Simulation summary

PBE0@PBE predicts that ordered Sn₀.₁₂₅Ge₀.₈₇₅S (Cm) has a theoretical direct gap E_g,dir of 2.647 eV.
PBE+D3(BJ) predicts that InGaAl₂N₄ (I4̄2m) has a theoretical direct gap E_g,dir of 1.865 eV.
HSE06@PBE gives alpha-GeTe (R3m) (-1.5% biaxial strain in the (11-20) plane) a theoretical direct gap E_g,dir of 0.614 eV.
HSE03 predicts that NaLiO8Cl2 (Amm2) (+2.4% biaxial strain in the (100) plane) has a theoretical direct gap E_g,dir of 7.278 eV.
LDA predicts that T2-MgAl₂C₂ (P3̄m1) has a theoretical direct gap E_g,dir of 3.003 eV.
LDA gives CaHf2O5 (Cmcm) a theoretical direct gap E_g,dir of 4.715 eV.
PBEsol predicts that HYO₂ (Pmn2₁) has a theoretical direct gap E_g,dir of 5.050 eV.
HSE06@PBE gives a sheet of ordered Mg₀.₅Cd₀.₅Cl₂ a theoretical direct gap E_g,dir of 5.810 eV.
r²SCAN predicts that MoSSe (P3m1) has a theoretical direct gap E_g,dir of 0.976 eV.
HSE06@PBE predicts that AgNbO₃ (Pm3̄m) has a theoretical direct gap E_g,dir of 3.643 eV. Measurements on AgNbO3 (Pbcm) find a band gap of 2.8 eV (polycrystal, UV-vis absorption).
HSE06@PBE gives GeSi₂N₄ (P2₁/m) a theoretical direct gap E_g,dir of 5.384 eV.
HSE06@PBE predicts that Sn3SiO8 (P2/m) (at 20 GPa) has a theoretical direct gap E_g,dir of 4.376 eV.
LDA predicts that InGaO3 (Cm) (+1% uniaxial strain along [001]) has a theoretical direct gap E_g,dir of 1.251 eV. In the lab, unstrained InGaO3 (β-Ga2O3 type, C2/m) shows a band gap of 3.3 eV (approximate).
HSE06@PBE predicts that GaAl₂N₃ (Cm) has a theoretical direct gap E_g,dir of 4.469 eV. Experiment gives GaAl2N3 (alloy, P63mc) a band gap of 4.87 eV (film, optical transmittance and reflectance).
r2SCAN+D3(BJ) predicts that ordered Rb₀.₅Na₀.₅F (R3̄m) has a theoretical direct gap E_g,dir of 6.681 eV.
PBE gives SnGe5N8 (Pm) (+1.2% biaxial strain in the (001) plane) a theoretical direct gap E_g,dir of 1.602 eV.
HSE06@PBE gives pyrochlore Ca₂Ta₂O₇ (-0.75% equibiaxial strain in (111)) a theoretical direct gap E_g,dir of 4.311 eV.
HSE06 predicts that Ba₂SnPbO₆ (Fm3̄m) (-2% equibiaxial strain in (001)) has a theoretical direct gap E_g,dir of 0.696 eV.
HSE06 predicts that ordered Si₀.₅Ge₀.₅ (R3̄m) (+1.5% equibiaxial strain in (0001)) has a theoretical direct gap E_g,dir of 0.929 eV.
r²SCAN gives BaSnF₄ (P4/nmm) a theoretical direct gap E_g,dir of 3.975 eV.
PBEsol predicts that Ba₂ZrTiO₆ (P4/mmm) (-1% equibiaxial strain in (110)) has a theoretical direct gap E_g,dir of 2.377 eV.
PBE0@PBE gives monoclinic ZrO2 (P21/c) a theoretical direct gap E_g,dir of 6.364 eV. As measured, it has a smallest direct gap of 5.3 eV (monoclinic, electron energy loss spectroscopy).
r²SCAN predicts that GaAlAsSb (P3m1) has a theoretical direct gap E_g,dir of 0.688 eV.
HSE03 gives Mg5Cd2O7 (C2/m) a theoretical direct gap E_g,dir of 3.825 eV.